First-principles data

Crystal & Space group & System & Method & Result & experiment \\
\hline
NiPd$_{2}$Cu & P4/mmm & - & GGA-PBEsol & maximum on-site magnetic moment 0.65 μB; net magnetization 0.22 T; magnitude of the spin polarisation P at the Fermi energy 27 %; FM stabilisation energy against the most favourable competing order 18 meV per magnetic atom & - \\
MoMn4C2 & C2/c & double counting: fixed, bands: r2scan, kelvin: 600 & r2SCAN+DMFT at 600 K with a fixed double counting, paramagnetic & instantaneous local moment from dynamical mean-field theory 2.66 μB & - \\
CsMgCl$_{3}$·6H$_{2}$O & C2/c & - & HSE & calculated E$_{g}$^dir 6.40 eV & - \\
Zr3Os3BeSi2 & P-62m & (20-21) surface & r²SCAN & surface formation energy 2.7 J m⁻² & - \\
(02$\bar{2}$1)-oriented Mn$_{2}$Co$_{3}$Ge surface & R$\bar{3}$m & - & r²SCAN & electron work function 4.2 eV & - \\
yttria & P4$_{2}$/mcm & - & r²SCAN & cell volume per atom 16 A^3/atom & Y2O3 (Ia-3): volume = 14.81 Å³/atom (diffraction) \\
La2SbO5 & Pnma & - & r2SCAN+rVV10 & volumetric mass density 6.53 g/cm^3; E$_{compound}$ − E$_{competing}$ phases 28 meV atom⁻¹; atomization energy per atom 6.22 eV per atom & - \\
(10$\bar{1}$)-oriented W$_{3}$Al$_{8}$ surface & C2/m & - & r²SCAN & electron work function 3.9 eV & - \\
Tl2ScTiTe4 & P2/m & - & r²SCAN & cell volume per atom 31 A^3/atom & - \\
CrVF$_{8}$ & P2$_{1}$/c & - & r2SCAN+U & volumetric mass density 3.13 g/cm^3; E$_{compound}$ − E$_{competing}$ phases 3 meV atom⁻¹ & - \\
Cu$_{3}$WSe$_{5}$ & P$\bar{3}$ & - & r2SCAN+rVV10 & volumetric mass density 7.16 g/cm^3; E$_{compound}$ − E$_{competing}$ phases 55 meV atom⁻¹; atomization energy per atom 4.09 eV per atom; total DOS at the Fermi energy 0.21 per eV per atom & - \\
Sr$_{2}$In$_{3}$N$_{2}$ & I4/mmm & - & r²SCAN & heat of formation -0.3 eV per atom & - \\